## (010)-oriented Hf2Ti3Ge4 surface (P21/c, #14), 13.7 Å film
HSE06 results
remark: doubtful: it includes the strain energy of another functional's geometry
surface energy γ: 2.24 J m⁻²

## Sr2Ta2O7 (C2/m, #12)
HSE06 results
average volume per atom: 17.9 A^3/atom
measured: Sr2Ta2O7 (Cmc21): volume = 13.84 Å³/atom (diffraction)

## Ba4Cd4P4Br3Cl (R3m, #160)
PET-MAD-S 1.6+D3(BJ) (machine-learned potential) results
formation energy per atom: -1.35 eV atom⁻¹

## (001)-oriented Mo2Pd3 surface (I4/mmm, #139), 9.9 Å film
r²SCAN results
surface energy γ: 1.48 J m⁻²